Computed values

compound  symmetry  system  functional  result  experiment
Li₅CuO₄  C2/m  -  HSE06  theoretical minimum direct band gap 3.12 eV  -
LaHf₄Zn₈  P6/mmm  -  r²SCAN  total magnetic moment per atom 0.00 μB/atom  -
cubic K2PtBr6  Fm-3m  -  HSE06  theoretical electronic band gap 2.00 eV  -
defect chalcopyrite CdAl₂Te₄  -  -  r²SCAN+rVV10  density 4.97 g cm⁻³; energy above the convex hull of competing phases -25 meV atom⁻¹; energy of cohesion 3.24 eV per atom  density 5.1 g/cm³ (defect chalcopyrite, structure uncertain)
Na₂BiO₂Cl  P-1  -  HSE06+D3  total magnetic moment per atom 0.00 μB/atom  -
ScMoCl₆  P2/m  -  r²SCAN+rVV10  E_form -1.89 eV per atom  -
K₂PtTe₂  Immm  -  r²SCAN  theoretical electronic band gap 1.01 eV  -
SeO₂ (selenium dioxide)  Pm  -  r²SCAN+rVV10  mean atomic volume 15.5 Å³/atom  SeO2 (P42/mbc): volume 14.58 Å³/atom (139 K, diffraction)
CsCoCl₄  I4₁/a  -  r²SCAN+U+rVV10  total magnetic moment per atom 0.00 μB/atom  -
FeSO₄ (ferrous sulfate)  I-4  element: Fe  r²SCAN+U+V (U and V by linear response)  Eg (r2SCAN+U+V) 5.44 eV  -
CsCl-type thallium iodide  -  -  PBE  E_form -0.63 eV per atom  TlI (Cmcm): formation enthalpy -29.7 kcal/mol (298 K)
NaSi₂BO₆  C2  gap: HSE06, wavelength: 589, thickness: 500  an independent-particle absorption spectrum (r²SCAN, shifted to HSE06's gap)  Abbe number 89.0  -
Cs₃NiO₂(O₂)₂  C2/c  -  r²SCAN+U  mean atomic volume 22.7 Å³/atom  -
Si(NH₃)H₄  R3m  -  r²SCAN+rVV10  density 0.90 g cm⁻³; energy above the convex hull of competing phases 118 meV atom⁻¹; energy of cohesion 3.03 eV per atom  -
Ba₃CuGe₅  P-62m  -  r²SCAN+rVV10  mean atomic volume 26.5 Å³/atom  -
KMg₄Bi₃  Cmcm  -  PBE  mean atomic volume 32.7 Å³/atom  -